First-principles data

DFT (PBE) run on gallium aluminum nitride GaAl2N3 in P3m1, -1% biaxial strain in the (0001) plane finished: volume per atom = 11 Å³ per atom
DFT (PBE) run on magnesium iron fluoride MgFeF4 in Cmmm finished: heat of formation = -2.7 eV atom⁻¹
DFT (PBEsol) run on CuGaS2 in P3m1, -1% biaxial strain in the (0001) plane (remark: doubtful) finished: mean nearest-neighbor separation = 2.241 Å, minimum first-shell distance around S = 2.223 Å
DFT (PBE) run on titanium dioxide-B, -1% uniaxial strain along [010] finished: maximum first-shell bond length around titanium = 2.168 Å, mean strain normal to the load axis = 0.324 %
PBE0 run on Cd3SeTe2 in Imm2, +3.6% shear strain between [010] and [100] finished: computed E_gap = 2.1 eV
DFT (PBEsol) run on LaLuO3 in P3m1 finished: θD from the mean sound velocity = 271.3 K
rev-vdW-DF2 run on Na6Cl5Br in Cmmm, -1.5% biaxial strain in the (010) plane, other dimensions held finished: CBM effective mass = 0.38 m₀
PBE+D3(BJ) run on CrO3 (chromium trioxide) in Ama2, -0.75% uniaxial strain along [001] finished: lattice parameter a = 5.750 Å, unit-cell edge length b = 8.504 Å, c lattice constant = 4.747 Å, density ρ = 2.862 g/cm³, mean nearest-neighbor separation = 1.626 Å, minimum first-shell distance around O = 1.581 Å; vs experimental value: CrO3 (Ama2): a = 5.743, b = 8.557, c = 4.789 Å (diffraction, on the paper's own axes); unstrained CrO3 (Ama2): density 2.74 g/cm³
DFT (PBEsol) run on ordered InAl0.5Ga0.5O3 in Cm, -0.8% biaxial strain in the (001) plane finished: lattice parameter a = 11.98 Å, unit-cell edge length b = 3.143 Å, c lattice constant = 5.992 Å, density ρ = 6.255 g/cm³, mean nearest-neighbor separation = 1.925 Å, minimum first-shell distance around Ga = 1.825 Å
MACE-MPA-0 (machine-learned potential) run on intermetallic NbW2 in Fmmm (remark: without LO-TO splitting) finished: highest optical phonon frequency at Γ = 221 1/cm
PET-OMat-S (machine-learned potential) run on manganese copper cadmium antimonide Mn2CuCdSb2 in R3m finished: compression modulus = 48 GPa
PET-OMat-S (machine-learned potential) run on cubic cadmium telluride finished: arithmetic mean of the Voigt and Reuss shear moduli = 12.67 GPa, Hill-averaged Young's modulus = 33.85 GPa, elastic stiffness c11 = 44.07 GPa, elastic stiffness c12 = 29.29 GPa, elastic stiffness c44 = 18.19 GPa; vs experimental value: shear modulus 14.2 GPa, Young's modulus 36.5 GPa, C11 53.5 GPa (cubic), C12 36.5 GPa (zinc blende), C44 20 GPa (single crystal)
DFT (PBEsol) run on TiAl3-type VPd3, +1.2% biaxial strain in the (001) plane finished: net magnetization = 0.1 μB per atom
r²SCAN+D3(BJ) run on ordered W0.25Mo0.75Se0.75Te1.25 in Pm finished: volume per atom = 24 Å³ per atom
PET-MAD-S 1.6 (machine-learned potential) run on ordered PbS0.2Te0.8 in I4/mmm (remark: without LO-TO splitting) finished: highest optical phonon frequency at Γ = 178 1/cm
DFT (PBE) run on L12 NbRh3 finished: compression modulus = 254 GPa